First-principles data

Compound & Space group & System & experiment & Functional & Remark & Result \\
\hline
MgV$_{2}$S$_{6}$ & C2/m & ε$_{biax}$ = -1.5% in the (001) plane & - & r²SCAN+rVV10 & - & calculated lowest direct bandgap 1.002 eV \\
CsMgInBr$_{2}$Cl$_{4}$ & C2 & - & - & r2SCAN & - & lowest optical phonon frequency at Γ (imaginary shown as negative) 36.20 cm-1; average ε$_{∞}$ 2.643; long-wavelength index of refraction (isotropic average) 1.626 \\
SrAgRhH$_{6}$ & F$\bar{4}$3m & - & - & PET-OMAD-S (machine-learned potential) & - & lowest optical phonon frequency at Γ (imaginary shown as negative) -116.2 cm-1 \\
PtSiS & Pca2$_{1}$ & - & - & r²SCAN-L & - & ΔE$_{f}$ -0.76 eV atom⁻¹ \\
TiFeCoSi & F$\bar{4}$3m & +1.5% biaxial strain in (001), no Poisson relaxation & unstrained TiFeCoSi (F-43m): saturation moment per atom = 0.3108 μB (magnetometry) & WC & - & magnetic moment per atom 0.25 μB per atom \\
CaMn$_{3}$O$_{6}$ & R3 & - & - & r2SCAN & - & lowest optical phonon frequency at Γ (imaginary shown as negative) 184.8 cm-1 \\
Co3Al2B2 & Cmmm & - & - & PET-OMat-S (machine-learned potential) & - & ΔE$_{f}$ -0.42 eV atom⁻¹ \\
Zn$_{2}$SnSiO$_{6}$ & R3 & +3.6% biaxial strain in (11$\bar{2}$0), no Poisson relaxation & - & r2SCAN & - & average nearest-neighbor distance 1.895 Å; d$_{min}$(O–first shell) 1.806 Å; longest O–X distance (X = first-shell neighbor) 2.085 Å \\
Zr$_{2}$PdAs$_{3}$ & P$\bar{4}$m2 & - & - & HSE06 & without LO-TO splitting & highest Γ-point phonon frequency 235 cm-1 \\
Ti3Co2Ni3 & P-62m & - & - & PET-OMat-S (machine-learned potential) & - & volume per atom 12.8 Å³ per atom \\
KYIn2I3Cl3 & P1 & - & - & PET-OMAD-S (machine-learned potential) & doubtful: the cell and its end members may not have kept one structure & mixing energy relative to KYIn$_{2}$Cl$_{6}$ and KYIn$_{2}$I$_{6}$ in the R3 structure -2.699 meV atom⁻¹ \\
Na$_{2}$ZnGeSe$_{4}$ & Pc & - & - & vdW-DF3-opt2 & doubtful: it includes the strain energy of another functional's geometry & ΔE$_{f}$ -0.74 eV atom⁻¹ \\
Rb$_{2}$Na$_{2}$MgZn$_{3}$As$_{4}$ & Fmm2 & pressure: 1.5 GPa & - & HSE06 & without LO-TO splitting & highest Γ-point phonon frequency 310 cm-1 \\
NbV3Ni8 & Immm & +0.5% biaxial strain in the (001) plane & - & PBEsol & - & lowest optical phonon frequency at Γ (imaginary shown as negative) -75.44 cm-1 \\
In4P2AsSb & R3m & - & - & revM06 & - & calculated lowest direct bandgap 1.166 eV \\
Hf$_{2}$CO & P4/nmm & lattice parameters set to Hf$_{2}$CN values & - & HSE06 & - & calculated band-gap energy 0.00 eV \\